{"formula": "Co₅Si", "sg": "#164", "xc": "MACE-MPA-0 (machine-learned potential)", "atomic volume [A^3/atom]": 10.9}
{"formula": "Bi₄CaSrBa₂Ag₄", "sg": "#12", "xc": "HSE06", "E_form [eV atom⁻¹]": -0.74}
{"formula": "HgSn₂Pb₃Te₆", "sg": "#12", "xc": "r2SCAN", "computed bandgap [eV]": 0.00}
{"formula": "B8 aluminum arsenide", "case": "+2% (0001) biaxial strain", "xc": "CHGNet 0.3.0 (machine-learned potential)", "atomic volume [A^3/atom]": 18.8, "expt.": "unstrained AlAs (F-43m): volume 22.67 Å³/atom (diffraction)"}
{"formula": "Al₄Pt₃Ni₃Co₂", "sg": "#6", "case": "P = 15 GPa", "xc": "r2SCAN", "net magnetic moment μ [Bohr magnetons per atom]": 0.29}
{"formula": "HfSiC₂", "sg": "#186", "xc": "LDA", "atomic volume [A^3/atom]": 12.7}
{"formula": "Cd₂Pb₂S₃Se", "sg": "#123", "xc": "HSE06", "computed bandgap [eV]": 0.00}
{"formula": "InAu₄Ca₅", "sg": "#123", "xc": "PBEsol", "DOS within ~0.2 eV of EF [states/eV per atom]": 0.644}
{"formula": "double perovskite WCdBa₂O₆", "xc": "PBEsol", "VRH Poisson's ratio": 0.314, "aggregate compressional wave velocity VP [km/s]": 5.241, "aggregate shear-wave velocity VS [km/s]": 2.732, "Debye temperature from elastic wave velocities [K]": 373.4}
{"formula": "CuCrS₂ (copper chromium disulfide)", "sg": "#194", "xc": "TASK", "net magnetic moment μ [Bohr magnetons per atom]": 0.75}
{"formula": "AlPd₇", "sg": "#225", "xc": "r2SCAN", "computed bandgap [eV]": 0.00}
{"formula": "Nb4W2CoPt", "sg": "R-3m", "xc": "MACE-MPA-0 (machine-learned potential)", "atomic volume [A^3/atom]": 16.4}
{"formula": "Co3NiAl6", "sg": "Amm2", "case": "on the lattice of Ru3NiAl6", "xc": "r2SCAN", "DOS within ~0.2 eV of EF [states/eV per atom]": 0.190, "degree of spin polarisation around EF [%]": 21.03, "maximum spin magnetic moment on a single atom [μ_B]": 1.212}
{"formula": "PrAg7O12", "sg": "Im-3", "case": "+1.5% uniaxial strain along [110]", "xc": "SevenNet-l3i5 (machine-learned potential)", "E_strain [meV per atom]": -2.677, "longitudinal stress in uniaxial tension (+) or compression (−) [GPa]": -1.305}
{"formula": "NbWVS₆", "sg": "#8", "xc": "rev-vdW-DF2", "average distance from the W site to its 6 nearest neighbors [Å]": 2.423}
{"formula": "NaLaNiCuAs2", "sg": "P-6m2", "case": "+1.6% biaxial strain in the (0001) plane", "xc": "r²SCAN-L", "DOS within ~0.4 eV of EF [states/eV per atom]": 0.578}